Calculated properties

With WC, we obtain for Al$_4$Sr (space group I4/mmm, No. 139) a calculated E$_{gap}$ of 0.00 eV.

Calculations on InAu (space group Pm$\bar{3}$m, No. 221) with PET-OMat-S (machine-learned potential) yield an atomic volume of 21.6 Å³/atom.

With GFN1-xTB (tight binding), we obtain for SnGe (space group P-3m1) a single-crystal elastic constant C44 of 16.56 GPa, a ν$_{VRH}$ of 0.391, an empirical-model Hv of 1.945 GPa, a longitudinal sound speed in the polycrystalline material of 3.593 km s⁻¹, a polycrystalline transverse sound velocity of 1.521 km s⁻¹ and a Debye temperature from elastic constants of 167.6 K.

With PBEsol, we obtain for VNbTaN$_3$ (space group P3m1, No. 156) a length of lattice vector a of 2.901 Å, a cell parameter along the c axis of 16.13 Å, a ρ of 10.36 g cm⁻³, a ⟨d$_{NN}$⟩ of 2.138 Å, a smallest first-neighbour distance of nitrogen of 2.083 Å and a maximum first-shell bond length around nitrogen of 2.189 Å.

With PBE, we obtain for a free-standing 2D crystal of InBiS$_3$ a calculated E$_{gap}$ of 1.75 eV.

Calculations on rock-salt magnesium telluride with PBEsol yield an atomic volume of 25.8 Å³/atom. Measurements on MgTe (P63mc) find a volume of 32.42 Å³/atom (diffraction).

Calculations on Hg$_2$TeS (space group P4/mmm, No. 123) (lattice fixed to that of In$_2$TeS) with r²SCAN yield a calculated E$_{gap}$ of 0.00 eV.

With PBEsol, we obtain for γ-CuTi (space group P4/nmm, No. 129) an electronic DOS in a window of about ±0.2 eV centered on the Fermi energy of 0.602 states/eV per atom and a ⟨v$_F$⟩ of 3.935 10⁵ m/s.

Calculations on Al3GaN4 (space group Pm) with rev-vdW-DF2 yield a calculated E$_{gap}$ of 3.42 eV. Measurements on Al3GaN4 (alloy, P63mc) find a band gap of 5.2 eV (film, doped, 295 K, photoluminescence).

With PBEsol, we obtain for Mg$_3$Sc (space group Pm$\bar{3}$m, No. 221) an electronic DOS in a window of about ±0.2 eV centered on the Fermi energy of 0.904 states/eV per atom, a ⟨v$_F$⟩ of 4.306 10⁵ m/s, a G$_{VRH}$ of 16.93 GPa, a Young's modulus E in the Hill approximation of 45.17 GPa, a single-crystal elastic constant C11 of 48.66 GPa and a single-crystal elastic constant C12 of 43.56 GPa.

With PBE, we obtain for Ni$_2$PtFe (space group F$\bar{4}$3m, No. 216) (remark: doubtful) an electronic DOS in a window of about ±0.2 eV centered on the Fermi energy of 2.434 states/eV per atom and a ⟨v$_F$⟩ of 1.476 10⁵ m/s.

Calculations on ZnMgO$_2$ (space group Pmn2$_1$, No. 31) ((001)-plane biaxial strain: +1.6%, cell clamped out of plane) with rigid-ion Morse (force field) yield a strain energy of 5.747 meV per atom and a half-trace of the in-plane stress tensor (compression negative) of 4.677 GPa.

Calculations on LaPdInO4 (space group I4mm) with MACE-MPA-0 (machine-learned potential) yield an atomic volume of 13.7 Å³/atom.

With PBE+D3(BJ), we obtain for Al$_4$TeSe$_2$S (space group P3m1, No. 156) a formation energy from the elements of -0.59 eV/atom.

Calculations on zinc-blende gallium mononitride (space group F$\bar{4}$3m, No. 216) with RPBE+D3 yield a B$_0$ of 180 GPa. In experiments on GaN (wurtzite, P63mc), the bulk modulus is 195 GPa.

With PBE, we obtain for BaMnO3 (space group Pm-3m) a calculated E$_{gap}$ of 0.35 eV.

Calculations on ZnMn (space group Pm$\bar{3}$m, No. 221) with r²SCAN yield an electronic DOS in a window of about ±0.2 eV centered on the Fermi energy of 0.485 states/eV per atom, a ⟨v$_F$⟩ of 6.333 10⁵ m/s, a near-E$_F$ spin polarization of -40.50 % and a max. atomic spin moment m$_s$ of 3.734 Bohr magnetons. In the lab, Mn0.50Zn0.50 (alloy, β1, CsCl type, Pm-3m) shows an ordered moment of 3.4 μB (for Mn, canted, total Mn moment, neutron diffraction).

With PBEsol, we obtain for HLuO$_2$ (space group Pmn2$_1$, No. 31) an atomic volume of 10.7 Å³/atom.

With PBEsol, we obtain for ZrHfSe4 (space group P-4m2) an atomic volume of 23.1 Å³/atom.

With PBEsol, we obtain for cubic zirconium oxide sulfide (remark: without LO-TO splitting) a highest Γ-point phonon frequency of 584 cm^-1.

With PBEsol, we obtain for PtLaGe (space group I4$_1$md, No. 109) an electronic DOS in a window of about ±0.2 eV centered on the Fermi energy of 0.635 states/eV per atom.

Calculations on FePtNi (space group P3m1) with optB86b-vdW yield a calculated E$_{gap}$ of 0.00 eV.

Calculations on BiSnNi$_2$ (space group P$\bar{6}$m2, No. 187) (under 8 GPa pressure) with PBEsol yield an atomic volume of 16.7 Å³/atom.

Calculations on Mn$_2$NaK$_3$F$_8$ (space group P$\bar{3}$m1, No. 164) with r²SCAN yield a magnetic moment of 0.71 μB per atom.

With WC, we obtain for MoTiSi (space group F$\bar{4}$3m, No. 216) a formation energy from the elements of 0.28 eV/atom.

Calculations on Ta3NbRu4 (space group Pmmm) (at 1.5 GPa) with r²SCAN yield an atomic volume of 15.8 Å³/atom.

Calculations on Mo2SSe3 (space group Pmn21) (-0.8% biaxial strain in the (001) plane) with r2SCAN+D3(BJ) yield a length of lattice vector a of 3.242 Å, a unit-cell edge length b of 5.611 Å, a cell parameter along the c axis of 12.91 Å, a ρ of 6.517 g cm⁻³, a ⟨d$_{NN}$⟩ of 2.458 Å and a smallest first-neighbour distance of sulfur of 2.394 Å.

With LDA, we obtain for CdPbTe$_2$ (space group P3m1, No. 156) (under 2 GPa pressure) a m$_e$* of 0.27 m_0.

Calculations on Nb$_2$W$_3$ (space group C2/m, No. 12) with TPSS yield an electronic DOS in a window of about ±0.2 eV centered on the Fermi energy of 0.479 states/eV per atom.

With PBE+SOC, we obtain for fcc platinum an electronic DOS in a window of about ±0.2 eV centered on the Fermi energy of 1.573 states/eV per atom and a ⟨v$_F$⟩ of 4.090 10⁵ m/s.

Calculations on Hf$_6$O (space group P$\bar{3}$1c, No. 163) (ε$_{biax}$ = -1% in the (0001) plane) with PBEsol yield an atomic volume of 18.6 Å³/atom.

With PBEsol, we obtain for Al$_2$NiRu (space group Cmmm, No. 65) (ε_[100] = +1%, uniaxial) an atomic volume of 12.6 Å³/atom.